Task: estimate the BEEF-vdW result for a Te$_{\mathrm{P}}$ center in Ni$_4$TiP$_2$ (P4$_2$/mnm) (on 1 of 8 sublattice sites).
Answer: DOS within ~0.4 eV of E$_F$ 0.804 states/eV per atom

Task: estimate the DFT (LDA) result for ordered Mg$_{0.5}$Zn$_{0.5}$O (I-42d) (at a (001) biaxial strain of +0.75%).
Answer: calculated largest spacing between adjacent energy levels near the Fermi level 1.942 eV and calculated energy gap between occupied and unoccupied states 1.942 eV
In experiments on Mg0.5Zn0.5O (alloy), the band gap is 4.5 eV (film).

Q: What does DFT (LDA) give for rhombohedral LaAlO3 (R-3c)?
A: The calculated largest spacing between adjacent energy levels near the Fermi level is 3.880 eV and the calculated energy gap between occupied and unoccupied states is 3.880 eV.
In the lab, it shows a band gap of 5.6 eV (single crystal, optical measurement).

Q: What does DFT-r2SCAN give for the Zr$_2$Y$_2$N$_3$ (001) surface (C2/m) (t$_{film}$ = 11.1 Å)?
A: The electron work function is 3.59 eV.

Task: estimate the DFT-r2SCAN result for a neutral V$_{\mathrm{Bi}}$ center in A15 BiNb$_3$ (32-atom simulation cell).
Answer: DOS within ~0.4 eV of E$_F$ 0.865 states/eV per atom

Q: What does r2SCAN+rVV10 give for a Cl$_{\mathrm{Se}}$ center (site 1 of 3) in ordered GaSe$_{0.375}$S$_{0.625}$ (P1) (on 1 of 6 sublattice sites)?
A: The substitution energy E$_{sub}$ is 0.72 eV.

Task: estimate the r2SCAN+SOC result for Ru$_5$WSc$_4$ (P4/mmm).
Answer: DOS within ~0.2 eV of E$_F$ 0.522 states/eV per atom

Task: estimate the DFT-r2SCAN result for Al$_4$NiCu$_3$ (P4/mmm).
Answer: K$_0$ 147 GPa

Task: estimate the SevenNet-l3i5+D3(BJ) (machine-learned potential) result for the MoCs$_2$OF$_5$ (100) surface (I4mm) (t$_{film}$ = 12.9 Å).
Answer: specific surface energy 0.21 J m-2

Q: What does DFT-r2SCAN give for a Cd$_{\mathrm{Pd}}$ center in Zn$_7$Pd$_2$Sc$_3$ (C2/m) (on 1 of 6 sublattice sites)?
A: The DOS within ~0.4 eV of E$_F$ is 0.661 states/eV per atom.

Q: What does DFT-HSE06 give for the ZnRbP (11-20) surface (P-6m2) (t$_{film}$ = 8.1 Å)?
A: The calculated direct band gap is 1.890 eV.

Q: What does DFT-HSE06 give for gallium niobate (GaNbO$_4$) (Pnc2)?
A: The E$_f$ is -2.45 eV per atom.

Q: What does r2SCAN+rVV10 give for the (110) surface of NiBi2 (Pa-3) (6.9 Å film)?
A: The electron work function is 4.15 eV.

Task: estimate the DFT (LDA) result for a neutral O$_{\mathrm{i}}$ center in MoVTi$_6$C$_4$ (R3m) (24-atom simulation cell).
Answer: DOS within ~0.4 eV of E$_F$ 0.695 states/eV per atom

Q: What does DFT-HSE06 give for Ga$_6$CuPd$_5$ (C2/m)?
A: The DOS within ~0.4 eV of E$_F$ is 0.250 states/eV per atom.

Task: estimate the vdW-DF2 result for the Mn$_2$VNb (110) surface (P4/mmm) (t$_{film}$ = 6.2 Å) (remark: doubtful).
Answer: electron work function 4.79 eV

Q: What does DFT-r2SCAN give for Bi substituting for Zr (site 2 of 2) in Zr4GaN2S (P-6m2) (1 in 16)?
A: The lattice parameter a is 3.345 angstrom, the unit cell dimension c is 13.13 angstrom, the doped-site bond distance d$_{avg}$, averaged over the 3 nearest neighbours is 2.721 angstrom and the ΔV$_{atom}$/V$_{atom}$ is 2.331 %.

Q: What does DFT-HSE06 give for a Ti$_{\mathrm{Ga}}$ center in chalcopyrite copper gallium sulfide (with 6.25% titanium)?
A: The lattice parameter a is 5.362 angstrom, the unit cell dimension c is 10.58 angstrom, the doped-site bond distance d$_{avg}$, averaged over the 4 nearest neighbours is 2.357 angstrom and the ΔV$_{atom}$/V$_{atom}$ is 0.370 %.

Task: estimate the HSE06+D3 result for a nanosheet of GaAgP$_2$S$_6$ (C2) (2 monolayers).
Answer: electron affinity (EA) 4.18 eV

Task: estimate the HISS result for the InAuPd$_4$ (100) surface (C2/m) (t$_{film}$ = 16.8 Å) (remark: doubtful: it includes the strain energy of another functional's geometry).
Answer: specific surface energy 1.34 J m-2

Q: What does DFT-r2SCAN give for the Y$_2$Ge$_5$ (100) surface (Pmmn) (t$_{film}$ = 7.8 Å)?
A: The specific surface energy is 0.94 J m-2.

Task: estimate the DFT-HSE06 result for a neutral Nb$_{\mathrm{In}}$ center in InRu$_3$Nb$_2$ (P4/mmm) (24-atom simulation cell).
Answer: DOS within ~0.4 eV of E$_F$ 0.813 states/eV per atom

Task: estimate the DFT-HSE06 result for Au$_2$MgF$_8$ (P2$_1$/c).
Answer: calculated largest spacing between adjacent energy levels near the Fermi level 4.404 eV and calculated energy gap between occupied and unoccupied states 4.404 eV

Task: estimate the DFT-HSE06 result for YCa$_3$ (P4/nmm).
Answer: calculated VBM–CBM gap 0.00 eV